{"formula": "InGaP2O8", "sg": "C2", "xc": "r2SCAN+rVV10", "volume per atom [Å^3/atom]": 13.7}
{"formula": "ZrTl2Cl4IBr", "sg": "Cm", "case": "+3% (001) biaxial strain", "xc": "vdW-DF3-opt1", "volume per atom [Å^3/atom]": 30.7}
{"formula": "AgCa2LiBr6", "sg": "R3", "case": "+1.5% [1-100] uniaxial strain", "xc": "PET-OMat-S (machine-learned potential)", "volume per atom [Å^3/atom]": 29.8}
{"formula": "YMoC2", "sg": "P63/mmc", "xc": "HSE12+SOC", "volume per atom [Å^3/atom]": 12.2}
{"formula": "Ca6Te2S3Se", "sg": "C2", "xc": "LDA", "volume per atom [Å^3/atom]": 24.9}
{"formula": "BeCs4P2", "sg": "R-3m", "xc": "r2SCAN+D3(BJ)-ATM", "volume per atom [Å^3/atom]": 40.0}
{"formula": "In4AsSb3", "sg": "I-42m", "xc": "LDA", "volume per atom [Å^3/atom]": 32.1}
{"formula": "AlNi2Nb", "sg": "P4/mmm", "xc": "r2SCAN+rVV10", "volume per atom [Å^3/atom]": 12.7}
{"formula": "SBr", "sg": "Aea2", "case": "external pressure of 2 GPa", "experimental value": "SBr (Aea2) at ambient pressure: volume = 30.02 Å³/atom (diffraction)", "xc": "r2SCAN+D3(BJ)", "volume per atom [Å^3/atom]": 25.4}
{"formula": "Cs2Ba2AsSb", "sg": "P4mm", "case": "at 1 GPa", "xc": "PBEsol", "volume per atom [Å^3/atom]": 43.8}
{"formula": "titanium monoarsenide", "sg": "P-6m2", "case": "-1% (0001) biaxial strain", "xc": "MACE-MPA-0 (machine-learned potential)", "volume per atom [Å^3/atom]": 17.1}
{"formula": "RhNiMg4", "sg": "Cmmm", "xc": "PBEsol", "volume per atom [Å^3/atom]": 16.7}
{"formula": "baddeleyite-type titanium(IV) oxide", "sg": "P2_1/c", "experimental value": "volume = 8.68 Å³/atom (diffraction)", "xc": "r2SCAN+rVV10", "volume per atom [Å^3/atom]": 9.6}
{"formula": "chalcopyrite lithium gallium diselenide", "experimental value": "LiGaSe2 (Pna21): volume = 22.98 Å³/atom (diffraction)", "xc": "rSCAN", "volume per atom [Å^3/atom]": 23.3}
{"formula": "τ-manganese aluminum", "xc": "HSE06", "remark": "doubtful", "volume per atom [Å^3/atom]": 15.2}
{"formula": "Ag10SiGe", "sg": "Imm2", "xc": "PBEsol", "volume per atom [Å^3/atom]": 16.5}